Computed values

[MACE-MPA-0 (machine-learned potential)] MgIn2SnO6 (P-6m2): bulk modulus B0 = 138 GPa
[GGA-PBEsol] TiVO3 (R3c) (remark: not the ground state; doubtful): average volume per atom = 10 Å^3/atom
[r²SCAN+D3(BJ)] C10H4Cl2N4Se4 (P21/c, monoclinic), at the lattice parameters of C10H4Cl2N4S4: computed lowest direct bandgap = 1.364 eV
[MVS] Co2HfSi2 (I4/mmm), +3% uniaxial strain along [110]: average DOS within approximately ±0.2 eV of the Fermi level = 0.623 states/eV per atom
[r²SCAN] Ag3 S4 Zr1 (P-43m, cubic): heat of formation = -0.6 eV atom⁻¹
[PBE0@PBE] MgZnO2 (P3m1): computed lowest direct bandgap = 4.357 eV [observed: MgZnO2 (alloy, P63mc): band gap 4.5 eV (film)]
[PET-OMat-S (machine-learned potential)] BaLaPd2As2 (P-3m1): average volume per atom = 25 Å^3/atom
[HSE] MgCdHg2Se4 (P3m1), P3m1 order with 40% unlike pairs: relative energy vs. the P3m1 ordering with 20% heteroatomic pairs = 2.073 meV/atom
[GGA-PBEsol] Cd6 O1 Te5 (P3m1, trigonal): average volume per atom = 31 Å^3/atom
[vdW-DF3-opt1] C16H16N2Se4 (P-1, triclinic): computed lowest direct bandgap = 1.289 eV
[rev-vdW-DF2] Mg1 O4 Sn3 (P4mm, tetragonal), at p = 1 GPa: me* = 0.44 mₑ
[GGA-PBEsol] BaMgNH (P63mc): heat of formation = -0.5 eV atom⁻¹
[r²SCAN] Co2 Ni1 Pt1 Ti2 W2 (Cmmm, orthorhombic), (001)-plane biaxial strain: -1%: cell parameter a = 7.267 Å, b = 7.476 Å, c-axis length = 3.944 Å, calculated density = 12.94 g/cm^3, mean nearest-neighbour distance = 2.560 Å, shortest Pt nearest-neighbour distance = 2.606 Å
[PET-OMat-S (machine-learned potential)] La2 Li1 Ni1 Sn4 (Amm2, orthorhombic): bulk modulus B0 = 61 GPa
[GGA-PBEsol] Mg3Ni2In2 (R-3m): average DOS within approximately ±0.2 eV of the Fermi level = 0.327 states/eV per atom, arithmetic mean of the Voigt and Reuss shear moduli = 31.70 GPa, aggregate Young's modulus Y (VRH) = 83.51 GPa, elastic tensor component C11 = 142.2 GPa, elastic tensor component C12 = 93.37 GPa, elastic tensor component C13 = 31.66 GPa
[OFR2] Ge3 Pt4 Si1 (Pmm2, orthorhombic): average DOS within approximately ±0.2 eV of the Fermi level = 0.836 states/eV per atom
[AM05] Al3 O2 S1 Y9 (P-3m1, trigonal): average DOS within approximately ±0.4 eV of the Fermi level = 0.611 states/eV per atom
[DSH] C5H5NO (P41212, tetragonal): computed lowest direct bandgap = 6.191 eV
[HSE] Cs2NiTeO6 (P-3m1), at 12 GPa: computed band gap Eg = 3.2 eV
[PBEsol+DMFT] Ni3 Pb4 (C2/m, monoclinic): maximum dynamically screened moment of a d shell in the paramagnetic state = 0.074 μ_B, maximum equal-time d-shell moment = 0.969 μ_B, effective mass enhancement = 1.284
[SevenNet-l3i5 (machine-learned potential)] In2 Ni1 Zr6 (P-62m, hexagonal) (remark: without LO-TO splitting): ω_max(Γ) = 204 cm-1
[HSE06@PBE] Ba2YNbO6 (Fm-3m): computed band gap Eg = 4.9 eV [observed: band gap 3.8 eV (powder, diffuse reflectance)]
[DD-RSH-CAM] SnBr2 (stannous bromide) (P-3m1, trigonal), at the lattice parameters of GeBr2: computed lowest direct bandgap = 2.612 eV [observed: unstrained SnBr2 (Pnma): band gap 3.4 eV]
[DFT-LDA] BeMgO2 (I-42d): arithmetic mean of the Voigt and Reuss shear moduli = 71.60 GPa, aggregate Young's modulus Y (VRH) = 188.1 GPa, elastic tensor component C11 = 274.1 GPa, elastic tensor component C12 = 127.1 GPa, elastic tensor component C13 = 151.3 GPa
[r²SCAN] Mg2In3 (R-3m), -1.5% biaxial strain in the (11-20) plane: average volume per atom = 23 Å^3/atom
[HSE12s] Ba4 Cr1 Cu1 F12 (C2/m, monoclinic): computed band gap Eg = 3.9 eV
[r²SCAN] Ce1 Ni1 Si1 (P63/mmc, hexagonal) (remark: without LO-TO splitting): ω_max(Γ) = 329 cm-1
[DFT-LDA] Pt1 S3 Sn1 Te1 (P3m1, trigonal): average volume per atom = 21 Å^3/atom
[DFT-LDA] CsB3S5 (P1): computed band gap Eg = 2.3 eV
[rev-vdW-DF2] PF3 (Ama2): strong-absorption onset (α = 10 μm⁻¹) = 5.887 eV, optical reflectivity at a wavelength of 589 nm = 4.157 %, refractive index n (λ = 589 nm) = 1.512, extinction coefficient at 589 nm = 0.000, refractive index n (λ = 193 nm) = 1.749, extinction coefficient at 193 nm = 1.006
[GGA-PBEsol] Mg2RuH6 (Fm-3m), -1% uniaxial strain along [111]: me* = 0.71 mₑ
[MN15] Cd1 Hg2 S4 Zn1 (P1, triclinic) (remark: doubtful: it includes the strain energy of another functional's geometry): E − E(I-42m ordering) = 6.213 meV/atom